{"compound": "Ba2CuTeO6", "space_group": "C2/m", "method": "r²SCAN+D3", "E_f [eV atom⁻¹]": -2.05}
{"compound": "Cr₂₃C₆", "space_group": "Fm3̄m", "method": "rVV10", "lattice parameter along the a axis [Å]": 10.599, "experiment": "a = 10.638 Å (cubic)"}
{"compound": "spinel magnesium chromite", "method": "vdW-DF-cx", "lattice parameter along the a axis [Å]": 8.322, "experiment": "a = 8.329 Å (cubic spinel, 57.1 K, synchrotron X-ray powder diffraction)"}
{"compound": "ZnLi₂Ge", "space_group": "F4̄3m", "method": "r²SCAN+D4", "average volume per atom [Å^3/atom]": 14.0, "experiment": "volume 14.28 Å³/atom (diffraction)"}
{"compound": "K2Hg3Sn2S8", "space_group": "Aea2", "system": "on the r2SCAN+rVV10 structure", "method": "HLE17", "calculated E_gap [eV]": 1.76, "experiment": "band gap 2.39 eV (α, orthorhombic)"}
{"compound": "awaruite (Ni₃Fe)", "method": "BEEF-vdW", "spin magnetic moment μS on the iron atom [Bohr magnetons]": 3.00, "spin magnetic moment μS on the nickel atom [Bohr magnetons]": 0.71, "experiment": "ordered moment 2.97 μB (Cu3Au type, for Fe, ordered, neutron diffraction), ordered moment 0.6 μB (for Ni, ordered alloy, neutron diffraction and magnetization)"}
{"compound": "scheelite-type calcium molybdate", "system": "single point on the r2SCAN geometry", "method": "G₀W₀@PBE", "calculated E_gap [eV]": 5.60, "experiment": "band gap 4.5 eV (tetragonal scheelite, single crystal, optical absorption)"}
{"compound": "BiMg2VO6", "space_group": "Pnma", "method": "PBE+U", "ion-clamped dielectric constant": 3.98}
{"compound": "Pb₂RbBr₅", "space_group": "I4/mcm", "system": "structure relaxed with r2SCAN+rVV10", "method": "PBEsol with ACBN0's U's", "calculated E_gap [eV]": 3.97, "experiment": "optical gap 3.51 eV (tetragonal layered, powder, optical absorption spectroscopy)"}
{"compound": "paratellurite (tellurium dioxide)", "system": "single point on the r2SCAN geometry", "method": "DD-r²SCANH with spin-orbit coupling", "calculated direct gap Eg^dir [eV]": 4.76, "experiment": "smallest direct gap 3.79 eV (alpha-TeO2 (paratellurite), powder, diffuse reflectance spectroscopy)"}
{"compound": "YInO₃ (yttrium indium oxide)", "space_group": "P6₃cm", "method": "r²SCAN0", "ion-clamped dielectric constant": 3.61}
{"compound": "D022 tantalum trialuminide", "space_group": "I4/mmm", "method": "MS2", "average volume per atom [Å^3/atom]": 15.6, "experiment": "volume 15.75 Å³/atom (293 K, diffraction)"}
{"compound": "Na2MoO4", "space_group": "Fd-3m", "method": "vdW-DF2", "E_f [eV atom⁻¹]": -2.42, "experiment": "formation enthalpy -364 kcal/mol, or -2.25 eV/atom (298 K)"}
{"compound": "Ba₂ZnWO₆ (barium zinc tungstate)", "space_group": "Fm3̄m", "method": "r²SCAN+rVV10, corrected for spin-orbit coupling", "E_f [eV atom⁻¹]": -2.77}
{"compound": "ScSI", "space_group": "Pmmn", "method": "optB86b-vdW", "average volume per atom [Å^3/atom]": 29.1}
{"compound": "monticellite (calcium magnesium orthosilicate)", "method": "vdW-DF3-opt2", "rigidity modulus μ of the isotropic aggregate [GPa]": 56.8, "polycrystalline elastic modulus E [GPa]": 145, "isotropic transverse contraction ratio": 0.275, "elastic stiffness constant C11 [GPa]": 151, "elastic stiffness constant C12 [GPa]": 77.2, "elastic stiffness constant C13 [GPa]": 60.4, "experiment": "shear modulus 55.2 GPa (monticellite (olivine), single crystal, 298 K, isotropic average)"}